Computed values

r2SCAN run on Sr2IrRuFe2Ge4 (C222) finished: density of states within about 0.2 eV of the Fermi energy = 0.524 states/eV per atom, spin polarization ratio near the Fermi energy = -1.24 %, maximum local spin moment = 2.740 μ_B
PBEsol run on BrCl₅GaGeK (#1) finished: atomic volume = 28.6 Å3/atom
r²SCAN+rVV10 run on S₂Te (#5), P = 1 GPa finished: a-axis length = 7.617 Å, unit cell dimension b = 4.068 Å, length of lattice vector c = 4.931 Å, density = 4.167 g cm⁻³, mean nearest-neighbour distance = 2.210 Å, minimum distance from S to its nearest neighbors = 2.075 Å
PBEsol run on ordered In₀.₅Al₀.₅N (#156), uniaxially strained by +1.5% along [0001] finished: atomic volume = 13.0 Å3/atom
HSE06 run on Au₂MoPt₂ (#164) finished: formation enthalpy = -0.08 eV per atom
PBEsol run on Br₃Hg₃N (#6) finished: atomic volume = 26.4 Å3/atom
r²SCAN+D3(BJ) run on Cl₆LiRbSn (#149) finished: average electron effective mass = 1.08 m0
r²SCAN+D3(BJ) run on CdI2-type HfSe₂, uniaxially strained by +1.6% along [1-100] (remark: without LO-TO splitting) finished: highest phonon wavenumber at q = 0 (without LO–TO splitting) = 218 cm^-1
HSE03 run on InOSr₃ (#221), biaxial ε∥ = +2%, (001) plane finished: density of states within about 0.2 eV of the Fermi energy = 0.678 states/eV per atom, E_strained − E_unstrained = 1.839 meV atom⁻¹, direction-averaged in-plane stress σip (positive for tension) = 0.506 GPa
HSE06 run on Cd₄PbSe₅ (#44) finished: distance from Cd to its farthest first-shell neighbor = 2.713 Å
r2SCAN run on As₂InNaO₇ (#5) finished: static dielectric constant κ = 10.2
MACE-MPA-0+D3(BJ) (machine-learned potential) run on MgHgZn2Se4 (P3m1) finished: bulk modulus = 54 GPa
vdW-DF-C09 run on C₃Ca₃Se (#65), uniaxially strained by +1.5% along [010] (remark: without LO-TO splitting) finished: highest phonon wavenumber at q = 0 (without LO–TO splitting) = 1650 cm^-1
HSE06 run on PdGaAl (F-43m) finished: formation enthalpy = -0.64 eV per atom
r2SCAN run on AlO₃Si (#162) finished: atomic volume = 10.7 Å3/atom
PBE0@PBE run on B1 OZn finished: calculated Eg^dir = 4.481 eV; vs experiment: OZn (P63mc): band gap = 3.37 eV (powder, 10 K, photoluminescence)
OFR2 run on HfS₃Se₃Sn₂ (#146) (remark: doubtful) finished: mh* (harmonic average over directions) = 0.485 m0
PBEsol run on C₂ScTa (#160) finished: lowest zone-centre optic mode frequency (negative when imaginary) = 117.7 cm^-1
SevenNet-l3i5 (machine-learned potential) run on AlIn₄PSb₄ (#160) finished: bulk modulus = 41 GPa
r²SCAN+D3(BJ) run on ordered Cs₁.₂₅Rb₀.₇₅Te (#6) finished: average electron effective mass = 0.29 m0
LDA run on InS₃Sb (#12) finished: formation enthalpy = -0.57 eV per atom
r2SCAN run on MnPt₁₀W (#12) (remark: not the ground state) finished: formation enthalpy = -0.30 eV per atom
PET-OMat-S (machine-learned potential) run on Ni4AgAl5 (P4/mmm) finished: shear modulus (VRH average) = 57.48 GPa, Hill-averaged Young's modulus = 151.6 GPa, elastic tensor component C11 = 188.0 GPa, elastic tensor component C12 = 116.7 GPa, elastic tensor component C13 = 120.1 GPa, elastic tensor component C33 = 167.9 GPa
r2SCAN run on Mg4Zn4S7Se (P3m1) finished: calculated band gap = 2.62 eV
PBEsol run on CGeSc₂Ti (#123) finished: formation enthalpy = -0.74 eV per atom
PBEsol run on Ir₂La₂Ni (#71), +4.5% biaxial strain in (001), no Poisson relaxation finished: density of states within about 0.2 eV of the Fermi energy = 0.544 states/eV per atom, E_strained − E_unstrained = 69.67 meV atom⁻¹, direction-averaged in-plane stress σip (positive for tension) = 10.77 GPa
AM05 run on NiSe₄W (#13) finished: density of states within about 0.4 eV of the Fermi energy = 0.659 states/eV per atom
LC-ωPBE run on ordered Mg₀.₇₅Zn₀.₂₅O (#25) finished: calculated band gap = 8.78 eV
vdW-DF3-opt2 run on ordered ZnS₀.₇₅Te₀.₂₅ (#160), uniaxially strained by -4.5% along [0001] finished: E_strained − E_unstrained = 14.80 meV atom⁻¹, uniaxial tensile stress (negative in compression) = -4.771 GPa
r2SCAN run on AsAuCa (#186) finished: calculated band gap = 0.00 eV
LDA (VWN) run on Mg₂N₂Zn (#139), P = 4 GPa finished: calculated band gap = 0.29 eV
PBEsol run on BaBrSe (#71), under uniaxial strain of -4.5% in the [010] direction, other dimensions fixed finished: E_strained − E_unstrained = 7.843 meV atom⁻¹, uniaxial tensile stress (negative in compression) = -1.670 GPa